When a (10-10)-oriented Cr1 N4 V3 surface in P-6m2, #187 (no spin) is calculated with DFT-r2SCAN, the E$_{surf}$ is 2.98 J/m².
We ran r2SCAN+rVV10, from the optical spectrum on N2 Na1 O2 Sc2 Zr1 in R-3m, #166 and found that its intraband plasma frequency is 3.70 eV.
We ran r2SCAN+rVV10 on NaHoS2 in R-3m and found that its formation energy per atom is -2.17 eV/atom.
We ran DFT-r2SCAN on Fe2CoPd in Fm-3m and found that its net magnetization is 2.15 μB per atom.
As measured, CuRhO2 (R-3m) has a volume of 11.71 Å³/atom (diffraction). We ran r2SCAN+U on delafossite CuRhO$_{2}$ in R-3m, #166 and found that its cell volume per atom is 11.7 Å³/atom.
We ran HSE06+D3 on Ge2 Mg2 Na2 Sr1 in R-3m, #166 and found that its calculated E$_{gap}$ is 0.18 eV.
We ran DFT-HSE06 on Be1 S2 Zn1 in R3m, #160 and found that its calculated E$_{gap}$ is 3.89 eV.
When Mo2 Os1 Te4 in P-1, #2 (temperature: 300) is calculated with r2SCAN+rVV10, the highest principal lattice thermal conductivity (LTC) at 300 K from an r2SCAN phonon BTE calculation is 7.89 W m⁻¹ K⁻¹, the isotopically pure average lattice thermal conductivity at 300 K (r2SCAN, BTE) is 7.57 W m⁻¹ K⁻¹, the τ$_{4ph}$⁻¹/τ$_{tot}$⁻¹ for heat-carrying modes (r2SCAN-BTE, T = 300 K) is 1.9 %, the thermal-conductivity-weighted median phonon mean free path at 300 K from r2SCAN BTE calculations is 160.9 nm, the a-axis lattice thermal conductivity at 300 K (r2SCAN, phonon BTE) is 7.38 W m⁻¹ K⁻¹ and the b-axis lattice thermal conductivity at 300 K from the Boltzmann transport equation with r2SCAN is 7.47 W m⁻¹ K⁻¹.
When ordered Ga$_{0.2}$Al$_{0.8}$P in R3m, #160 is calculated with r2SCAN+rVV10, from the elastic constants, the v$_{L}$ (polycrystal) is 7.67 km/s, the polycrystalline shear wave velocity v$_{s}$ is 4.34 km/s and the Θ$_{D}$ (elastic) is 524 K.
When the (201) surface of pyrite-type NiS2 in Pa-3 is calculated with DFT-r2SCAN, the E$_{surf}$ is 0.76 J/m².
When a (114)-oriented Co4 Mn1 Y1 surface in I-4m2, #119 is calculated with DFT-r2SCAN, the E$_{surf}$ is 2.05 J/m².
We ran HSE06+D3 on Ag1 As1 Ge2 P2 in Cmc2$_{1}$, #36 and found that its calculated E$_{gap}$ is 1.12 eV.